{"compound": "NbMoSe3Te", "space_group": "P3m1", "method": "rev-vdW-DF2", "formation energy per atom [eV/atom]": -0.7}
{"compound": "Se4 Sn1 Ti1", "space_group": "No. 164", "method": "r2SCAN+D3(BJ)-ATM", "remark": "doubtful: it includes the strain energy of another functional's geometry", "formation energy per atom [eV/atom]": -0.8}
{"compound": "gamma-Si3N4", "space_group": "Fd-3m", "experiment": "Si3N4 (amorphous): electron mass = 0.5 m_e (film, approximate value)", "method": "PBE", "me* [m₀]": 0.38}
{"compound": "TiSiO4", "space_group": "P2", "system": "+1.5% uniaxial strain along [010]", "method": "PBE0", "theoretical minimum direct band gap [eV]": 6.476}
{"compound": "perovskite barium tin oxide", "experiment": "volume = 13.87 Å³/atom (diffraction)", "method": "PBEsol", "volume [Å3/atom]": 14}
{"compound": "Ge9Si", "space_group": "I-4m2", "system": "+2.25% shear strain between [100] and [001]", "method": "Tersoff (force field)", "strain energy per atom [meV/atom]": 2.374, "σ_shear [GPa]": 1.511}
{"compound": "Ge2 Si1 Sn1", "space_group": "No. 115", "system": "biaxial ε∥ = -1%, (001) plane", "method": "PBE", "cell parameter a [angstrom]": 4.124, "cell parameter along the c axis [angstrom]": 5.971, "ρ_calc [g/cm³]": 4.775, "average distance from each atom to its closest neighbor [angstrom]": 2.507, "shortest Ge nearest-neighbour distance [angstrom]": 2.465, "distance from germanium to the furthest atom in its first coordination sphere [angstrom]": 2.632}
{"compound": "Ga2 S2 Se1", "space_group": "No. 164", "method": "LDA", "remark": "doubtful: it includes the strain energy of another functional's geometry", "formation energy per atom [eV/atom]": -0.4}
{"compound": "Sb1 Te4 V1", "system": "nanosheet, in-plane uniaxial ε = +1.5%, ⊥ shortest lattice translation", "method": "PBE", "cell parameter a [angstrom]": 3.742, "unit-cell edge length b [angstrom]": 7.436, "average distance from each atom to its closest neighbor [angstrom]": 2.772, "vertical distance between the top and bottom atoms [angstrom]": 3.416, "shortest Te nearest-neighbour distance [angstrom]": 2.713, "distance from tellurium to the furthest atom in its first coordination sphere [angstrom]": 3.014}
{"compound": "lutetium oxide iodide", "space_group": "No. 129", "system": "biaxial ε∥ = +2%, (001) plane", "method": "PBE+D3(BJ)", "remark": "doubtful", "strain energy per atom [meV/atom]": 8.370}
{"compound": "zinc(II) selenide", "space_group": "No. 186", "system": "in the ZnS lattice", "experiment": "unstrained ZnSe (wurtzite, P63mc): band gap = 2.8 eV (300 K, direct)", "method": "PBE0@PBE", "theoretical minimum direct band gap [eV]": 3.670}
{"compound": "As1 P1 Zn3", "space_group": "No. 67", "method": "MS2", "DOS near EF (about ±0.2 eV) [states/eV per atom]": 0.156}
{"compound": "Al1 In1 N2", "space_group": "No. 8", "system": "[100] axis strained by +3%, remaining dimensions unchanged", "method": "RPBE", "me* [m₀]": 0.13}
{"compound": "YSc3Al2N6", "space_group": "C2", "system": "-1% biaxial strain in the (001) plane", "method": "PBE", "harmonic mean of the directional hole effective masses [m₀]": 0.421, "strain energy per atom [meV/atom]": 3.316, "average of the two in-plane principal stresses (tension taken as positive) [GPa]": -4.830}
{"compound": "Ag9 Gd1 Mg2", "space_group": "No. 194", "method": "PBE+U", "volume [Å3/atom]": 20}
{"compound": "Mo2 Nb1 S8 W1", "space_group": "No. 44", "method": "r2SCAN+D3(BJ)", "distance from sulfur to the furthest atom in its first coordination sphere [angstrom]": 2.457}
{"compound": "Ag1 Li2 Nb1 O4", "space_group": "No. 187", "system": "at 4 GPa", "method": "PET-MAD-S 1.6 (machine-learned potential)", "volume [Å3/atom]": 12}
{"compound": "Ga2 N1 P1", "space_group": "No. 46", "system": "atomic ordering with C2 symmetry", "method": "PBE+D3", "theoretical VBM–CBM gap [eV]": 0.0}
{"compound": "Bi1 Cu1 Mn2 Te4", "space_group": "No. 8", "system": "biaxial ε∥ = +1.5%, (010) plane", "method": "PBE", "theoretical VBM–CBM gap [eV]": 0.0}
{"compound": "Lu1 O3 Y1", "space_group": "No. 156", "system": "at 10 GPa", "method": "PBE", "me* [m₀]": 0.82}
{"compound": "titanium(II) selenide", "space_group": "No. 62", "method": "PBEsol", "distance from selenium to the furthest atom in its first coordination sphere [angstrom]": 2.713}
{"compound": "C4 Ge2 Si5 Sn1", "space_group": "No. 156", "system": "biaxial ε∥ = +1%, (10-10) plane", "method": "PET-OMAD-S (machine-learned potential)", "volume [Å3/atom]": 14}
{"compound": "copper antimony disulphide", "space_group": "No. 62", "system": "uniaxial strain ε = +1% along [001]", "experiment": "unstrained CuSbS2 (Pnma): volume = 20.69 Å³/atom (diffraction)", "method": "RPBE", "volume [Å3/atom]": 22}
{"compound": "Al5 Cu1", "space_group": "No. 123", "method": "MACE-MPA-0 (machine-learned potential)", "volume [Å3/atom]": 16}